First-principles data

[PET-OMat-S (machine-learned potential)] orthorhombic Re₃B in Cmcm: atomic volume = 12.6 Å³ per atom; vs observed: volume 12.21 Å³/atom (diffraction)
[SevenNet-0 (machine-learned potential)] monoclinic ordered Si₀.₅Sn₀.₅ in Cm, -0.75% uniaxial strain along [010]: atomic volume = 27.1 Å³ per atom